crystal; space group; case; method; remark; result; expt.
CaHf₂W₂S₆; P4/mmm; -; r²SCAN; -; DOS within ~0.4 eV of EF 0.266 states/eV per atom; -
WMoTe₄; P3̄m1; -0.8% equibiaxial strain in (0001); GGA-PBEsol; -; computed E_gap 0.69 eV; -
fluorite-type PtIn₂; -; -; SevenNet-0 (machine-learned potential); -; average volume per atom 22.7 A^3/atom; volume = 21.48 Å³/atom (diffraction)
B3PSb2; I-4m2; -; GGA-PBE; -; average volume per atom 16.1 A^3/atom; -
RbAu₃Se₂; P3̄m1; +1.5% axial strain in the [0001] direction; HSE06@PBE; -; computed E_gap 2.27 eV; -
In₃YAl₂N₆; Cm; -; PET-OMAD-S (machine-learned potential); -; softest optical mode frequency at q = 0 (negative if unstable) 83.42 cm^-1; -
ScInN2; Pm; -; MS2; doubtful: it includes the strain energy of another functional's geometry; enthalpy of formation -0.91 eV atom⁻¹; -
Si₆GeC₅; P31m; -2% equibiaxial strain in (0001); PET-OMat-S (machine-learned potential); -; average volume per atom 11.5 A^3/atom; -